DFT results

PBEsol+DMFT at 600 K run on Sr2NiRhO6 (Fm-3m, no. 225), double counting: following, kelvin: 600 finished: proportion of states on the magnetic ions at that gap's poorer edge = 15 %
r2SCANh run on LiMgSb (P6_3mc, no. 186) finished: calculated band-gap energy = 1.89 eV
r2SCAN run on OsIF5 (C2/m, no. 12) finished: magnetization M = 0.00 Bohr magnetons per atom
r2SCAN+rVV10 run on Ti4TaTc4 (I4mm, no. 107) finished: ρ = 9.36 g/cm³, cohesive energy of the solid = 6.56 eV atom⁻¹, Fermi-level density of states = 0.904 per eV per atom
r2SCANh run on Na3AgS2 (Ibam, no. 72) finished: heat of formation = -1.05 eV atom⁻¹
r2SCAN run on Y2PtTl (P21/m) finished: mean atomic volume = 24.9 Å³/atom
PBE run on Rb3GdI6 (R3) finished: mean atomic volume = 54.0 Å³/atom
r2SCAN+rVV10 run on IrTeCl (P6_3/mmc, no. 194) finished: heat of formation = -0.43 eV atom⁻¹
r2SCAN+rVV10 run on K2PuCl6 (C2/m) finished: mean atomic volume = 29.2 Å³/atom [experiment: volume = 31.14 Å³/atom (diffraction)]
r2SCAN run on CoNiAs (P4/nmm, no. 129), non-spin-polarized finished: heat of formation = -0.10 eV atom⁻¹
G0W0@r2SCAN run on alpha-sodium aluminum hexahydride finished: calculated G0W0+SOC direct band gap = 5.75 eV, calculated E_g,dir − E_g (G0W0+SOC) = 0.00 eV
r2SCAN run on Eu3SnO (Pm-3m) finished: magnetization M = 4.20 Bohr magnetons per atom
HSE06 run on Sr2HoTaO6 (P2_1/c, no. 14) (remark: 4f moments left out) finished: magnetization M = 0.00 Bohr magnetons per atom
r2SCAN+U+rVV10 run on NaVWCl6 (P312, no. 149) finished: calculated minimum direct band gap = 3.18 eV
r2SCAN with spin-orbit coupling in second variation run on K2LiCrBr6 (P-3m1, no. 164) finished: orbital contribution μ_L to the moment of the most magnetic atom in r²SCAN = 0.014 μB
HSE06 run on Zn2BeMoN4 (Pmn2_1, no. 31) finished: calculated band-gap energy = 3.37 eV
r2SCAN run on La2Pt (Pnma, no. 62) finished: bulk elastic modulus = 52 GPa
r2SCAN run on GdYAu (Pnma, no. 62) finished: modulus of rigidity (G) = 24 GPa, Young's modulus E = 65 GPa
HSE06 run on LiCuAl2Se4 (Pc, no. 7) finished: heat of formation = -1.02 eV atom⁻¹
r2SCAN run on Ra3MoO6 (C2/m, no. 12) finished: heat of formation = -2.66 eV atom⁻¹
PBE run on La3Mg3Ag2Zn (P-62m, no. 189) finished: mean atomic volume = 26.2 Å³/atom
PBE run on KCrGeTe3 (P-31m, no. 162) finished: magnetization M = 0.50 Bohr magnetons per atom
r2SCAN run on LaRu2P2 (I4/mmm, no. 139), non-spin-polarized finished: bulk elastic modulus = 126 GPa [experiment: LaRu2P2 (ThCr2Si2-type tetragonal (uncollapsed), I4/mmm): bulk modulus = 105 GPa (single crystal, high-pressure single-crystal x-ray diffraction)]
r2SCAN+rVV10 run on sodium tetrahydroxyborate (P2_1, no. 4) finished: magnetization M = 0.00 Bohr magnetons per atom